EAM (force field) gives Co2AgPd (#187) (+1.6% uniaxial strain along [1-100]) an average volume per atom of 14 Å³/atom.

Measurements on unstrained NaSn2As2 (R-3m) find a band gap of 0 eV (a metal, no gap). PBEsol predicts that NaSn2As2 (#166) (+2.4% uniaxial strain along [1-100], other dimensions held) has a theoretical VBM–CBM gap of 0.0 eV.

PET-MAD-S 1.6 (machine-learned potential) gives RhCuAl2 (#99) (+2% biaxial strain in the (001) plane, other dimensions held) an energy difference ΔE with respect to the unstrained lattice of 9.853 meV atom⁻¹ and an average in-plane stress (σ_xx + σ_yy)/2 (tensile > 0) of 5.634 GPa.

PBEsol gives WMoSe6 (P4/mmm) a theoretical VBM–CBM gap of 0.0 eV.

PBEsol gives BaPbO3 (#74) (+1% uniaxial strain along [100], other dimensions held) a lowest Γ-point phonon frequency excluding acoustic modes (imaginary reported as negative) of 50.10 cm⁻¹.

PBEsol+D3(BJ) predicts that Cd2OTe (P3m1) has a theoretical VBM–CBM gap of 0.0 eV.

PBEsol gives Na2SnWO6 (#148) (+1.5% biaxial strain in the (0001) plane) a theoretical lowest direct bandgap of 2.913 eV.

PBE gives NaH6TeO6F (#146) (-0.8% uniaxial strain along [0001]) an energy difference ΔE with respect to the unstrained lattice of 0.145 meV atom⁻¹ and a σ (uniaxial, tension positive) of -0.427 GPa.

r2SCAN gives TiWO5 (#107) (remark: doubtful) an average electron effective mass of 0.41 m_e.

PBEsol gives Ru2Co (P-62m) a ρ of 11.77 g/cc, a mean nearest-neighbour distance of 2.553 Å, a lattice parameter a of 4.541 Å, a unit-cell edge length c of 4.126 Å and an average of the 12 shortest interatomic distances from the Co site of 2.584 Å.

PBEsol gives YAl2N3 (#156) a lowest Γ-point phonon frequency excluding acoustic modes (imaginary reported as negative) of 76.48 cm⁻¹.

PET-OMat-S (machine-learned potential) gives La3Al (#221) (on the lattice of La3Sn) a bulk modulus K of 31 GPa.

GFN1-xTB (tight binding) gives GaAl6P7 (#160) an arithmetic mean of the Voigt and Reuss shear moduli of 37.96 GPa, a Young's modulus E in the Hill approximation of 96.08 GPa, an elastic stiffness coefficient c11 of 126.0 GPa, an elastic stiffness coefficient c12 of 43.34 GPa, an elastic stiffness coefficient c13 of 35.33 GPa and an elastic stiffness coefficient c33 of 134.7 GPa.

PBE gives PtNi3Si4 (#36) (-0.8% uniaxial strain along [010]) a DOS near E_F (about ±0.4 eV) of 0.291 states/eV per atom, an energy difference ΔE with respect to the unstrained lattice of 0.512 meV atom⁻¹ and a σ (uniaxial, tension positive) of -1.361 GPa.

GFN1-xTB (tight binding) predicts that In4P2AsSb (#115) has an average volume per atom of 29 Å³/atom.

In experiments on unstrained BiSCl (Pnma), the volume is 25.33 Å³/atom (diffraction). optB88-vdW gives demicheleite-(Cl) (BiSCl) (+3% uniaxial strain along [001]) an average volume per atom of 27 Å³/atom.